r2SCAN meta-GGA run on Zr₂AgB₃ (R3m, #160) finished: volume = 12.7 A^3/atom
r²SCAN+rVV10 run on RuO₂ (P4₂/mnm, #136) finished: volume = 10.4 A^3/atom [experiment: volume = 10.46 Å³/atom (diffraction)]
r²SCAN+rVV10 run on MgHgO₂ (R-3m, #166) finished: volume = 13.1 A^3/atom
r2SCAN meta-GGA run on MgB2C4 (C2/c) finished: volume = 9.6 A^3/atom
r²SCAN+rVV10 run on Li6SbN (Cmme) finished: volume = 14.3 A^3/atom
r2SCAN meta-GGA run on Er₃Co₄Ga₄ (I-43m, #217) finished: volume = 17.1 A^3/atom
r²SCAN+rVV10 run on Mn₅PtAs₂ (P4mm, #99) finished: volume = 14.7 A^3/atom
DFT (PBEsol) run on W₃Mo₃Co₄Be₂C₂ (F-43m, #216) finished: volume = 11.3 A^3/atom
r2SCAN meta-GGA run on La₂AlO₄ (P2₁/c, #14) finished: volume = 16.5 A^3/atom
r2SCAN meta-GGA run on CaVO₃F (Pnma, #62) finished: volume = 12.1 A^3/atom
r2SCAN meta-GGA run on HgVO3 (R-3c) finished: volume = 10.9 A^3/atom
r²SCAN+rVV10 run on YCoGaTe₅ (C2/m, #12) finished: volume = 29.3 A^3/atom
r2SCAN meta-GGA run on Cu3PSe2S2 (Pmn21) finished: volume = 18.7 A^3/atom
r2SCAN meta-GGA run on NaZnAl₂N₃ (Pbam, #55) finished: volume = 11.4 A^3/atom
r2SCAN meta-GGA run on WRe₃N (P6₃mc, #186) finished: volume = 12.9 A^3/atom
r²SCAN+rVV10 run on ZrMoO₅ (P-1, #2) finished: volume = 12.2 A^3/atom